DFT results

Experiment gives C14H12Br2N8O4Pd (P-1) a volume of 11.47 Å³/atom (293 K, diffraction). When C₁₄H₁₂Br₂N₈O₄Pd (P1̄) is calculated with r2SCAN+rVV10, the cell volume per atom is 10.8 Å³ per atom.